We ran HSE06 hybrid DFT on CaTiO2Te [P4/mmm, tetragonal] and found that its calculated band gap is 1.6 eV.
When Ba2CuCrF8 [Fmmm] is calculated with DFT (PBE), the longest center-to-vertex distance in the F coordination polyhedron is 1.962 Å.
When ordered InAs0.75Sb0.25 [Amm2, orthorhombic] (-4.5% biaxial strain in the (001) plane) is calculated with r2SCAN meta-GGA, the energy relative to the unstrained structure is 31.39 meV atom⁻¹ and the ⟨σ∥⟩ (tension positive) is -3.872 GPa.
We ran PBE+D3(BJ) on HfSnS4 [P2/m, monoclinic] (-1.5% biaxial strain in the (100) plane) and found that its volume is 22 Å³/atom.
As measured, unstrained Rb2S3 (Cmc21) has a volume of 30.28 Å³/atom (diffraction). We ran DFT (PBE) on Rb2S3 [Cmc21, orthorhombic] (+0.5% biaxial strain in the (100) plane) and found that its volume is 32 Å³/atom.
We ran DFT (PBE) on Zr2TiNiSi4 [Pm, monoclinic] (-1.5% biaxial strain in the (100) plane) and found that its volume is 15 Å³/atom.
In experiments on NiAl (CsCl structure, Pm-3m) at ambient pressure, the band gap is 0 eV (metallic, no gap). When B2 NiAl [Pm-3m] (at 1.5 GPa) is calculated with r²SCAN+rVV10, the calculated band gap is 0.0 eV.
When ordered Hf0.5Zr0.5O2 [Pmmn, orthorhombic] (+1.6% uniaxial strain along [100], other dimensions held) is calculated with SevenNet-l3i5 (machine-learned potential), the energy relative to the unstrained structure is 3.057 meV atom⁻¹ and the σ (uniaxial, tension positive) is 5.244 GPa.
When ordered CdTe0.5Se0.5 [P-4m2, tetragonal] (-3.6% biaxial strain in the (110) plane, other dimensions held) is calculated with Stillinger-Weber (force field), the energy relative to the unstrained structure is 28.54 meV atom⁻¹ and the ⟨σ∥⟩ (tension positive) is -4.410 GPa.
When BeZn2 [Amm2, orthorhombic] is calculated with DFT (PBE), the lattice parameter a is 4.043 Å, the lattice parameter b is 2.667 Å, the lattice parameter c is 14.08 Å, the ρ is 6.117 g/cc and the average distance from each atom to its closest neighbor is 2.522 Å.
When Al4AsSb3 [I-42m] (+1.2% biaxial strain in the (001) plane) is calculated with PBE+D3(BJ), the reciprocal of the direction-averaged inverse hole effective mass is 0.178 m_e.
When W2Re2S7Se [Pm, monoclinic] is calculated with SevenNet-0 (machine-learned potential) (remark: doubtful: it includes the strain energy of another functional's geometry), the ΔEf is -0.6 eV per atom.
We ran r2SCAN meta-GGA on ordered Ga0.25Al0.75N [Pm, monoclinic] (+2% biaxial strain in the (010) plane, other dimensions held) and found that its me* is 0.27 m_e.
We ran DFT (PBE) on Sr2HfNbO6 [P4/mmm, tetragonal] (+0.75% uniaxial strain along [110]) and found that its density of states within about 0.2 eV of the Fermi energy is 0.275 states/eV per atom, its energy relative to the unstrained structure is 0.731 meV atom⁻¹ and its σ (uniaxial, tension positive) is 2.147 GPa.
When Z-phase NbCrN (-1% biaxial strain in the (001) plane) is calculated with PET-MAD-S 1.6 (machine-learned potential) (remark: without LO-TO splitting), the highest phonon wavenumber at q = 0 (without LO–TO splitting) is 628 cm-1.
When BaSr2Cl6 [P-6, hexagonal] (-1.5% biaxial strain in the (0001) plane) is calculated with DFT (PBEsol), the volume is 25 Å³/atom.
Measurements on YTaO4 (C2/c) find a highest zone-centre phonon of 825 cm⁻¹ (powder, Raman at room temperature). We ran PET-OMAD-S (machine-learned potential) on T-YTaO4 (remark: without LO-TO splitting) and found that its highest phonon wavenumber at q = 0 (without LO–TO splitting) is 792 cm-1.
We ran DFT (PBE) on HgZn3S3Se [P3m1, trigonal] and found that its lowest optical phonon frequency at Γ (imaginary shown as negative) is 23.21 cm-1.
Measurements on unstrained Ni3Pb2S2 (shandite (β), R-3m) find a = 5.576, c = 13.658 Å (298 K). Measurements on unstrained Ni3Pb2S2 (shandite, R-3m) find a density of 8.87 g/cm³ (calculated from X-ray cell). We ran r2SCAN meta-GGA on shandite (Ni3Pb2S2) (-1% biaxial strain in the (0001) plane) and found that its lattice parameter a is 5.575 Å, its lattice parameter c is 13.73 Å, its ρ is 8.823 g/cc, its average distance from each atom to its closest neighbor is 2.347 Å, its shortest S nearest-neighbour distance is 2.168 Å and its longest center-to-vertex distance in the S coordination polyhedron is 2.168 Å.
In the lab, Al0.5In0.5N (alloy, wurtzite, P63mc) shows an optical gap of 2.56 eV (film, sputtered on sapphire, degenerate n-type 10^20-10^21 cm-3, Burstein-Moss shifted). We ran HSE06@PBE on InAlN2 [P3m1] (-0.75% uniaxial strain along [0001]) and found that its calculated band gap is 2.1 eV.
When GeSi5 [Pm] is calculated with DFT (PBE), the calculated minimum direct band gap is 0.645 eV.
We ran PBE+D3(BJ) on VReSe4 [P-6m2, hexagonal] and found that its ρ is 8.055 g/cc, its average distance from each atom to its closest neighbor is 2.495 Å, its lattice parameter a is 3.296 Å, its lattice parameter c is 12.12 Å and its average distance from the V site to its 6 nearest neighbors is 2.471 Å.
When Ag3Cu2NiSn2 [Pmm2] (-2.25% biaxial strain in the (001) plane) is calculated with DFT-LDA, the calculated band gap is 0.0 eV.
When TaTi3Si4 [Pmmm, orthorhombic] (+1.5% biaxial strain in the (001) plane) is calculated with LAK, the calculated band gap is 0.0 eV.
When Li2TaNbO6 [R3] (+1.5% biaxial strain in the (0001) plane, other dimensions held) is calculated with SevenNet-l3i5 (machine-learned potential), the energy relative to the unstrained structure is 4.839 meV atom⁻¹ and the ⟨σ∥⟩ (tension positive) is 4.333 GPa.
We ran LDA (VWN) on GaS [P63/mmc, hexagonal] and found that its density of states within about 0.2 eV of the Fermi energy is 0.283 states/eV per atom and its ⟨vF⟩ is 8.322 10⁵ m/s.
Experimentally, unstrained Bi2S3 (Pnma) has a volume of 24.91 Å³/atom (diffraction). When Bi2S3 [R-3m, rhombohedral] (+1.5% biaxial strain in the (0001) plane) is calculated with PET-MAD-S 1.6+D3(BJ) (machine-learned potential), the volume is 26 Å³/atom.
In the lab, Si (Fd-3m) shows a bulk modulus of 99.2 GPa. When diamond cubic Si [Fd-3m] is calculated with r2SCAN meta-GGA, the bulk modulus B is 97 GPa.
When Sb2Te3 [R-3m] is calculated with PET-MAD-S 1.6+D3(BJ) (machine-learned potential), the lowest optical phonon frequency at Γ (imaginary shown as negative) is 51.85 cm-1.
When Sc2GeSiO7 [Cm, monoclinic] is calculated with DFT (PBEsol) (remark: doubtful), the reciprocal of the direction-averaged inverse hole effective mass is 2.857 m_e.
We ran PET-OMat-S (machine-learned potential) on RhCu2Al6 [C2/m, monoclinic] and found that its volume is 17 Å³/atom.
When Li5Cl4Br [Immm] (at 5 GPa) is calculated with DFT (PBEsol), the longest center-to-vertex distance in the Br coordination polyhedron is 2.560 Å and the dilatation ΔV/V is -10.89 %.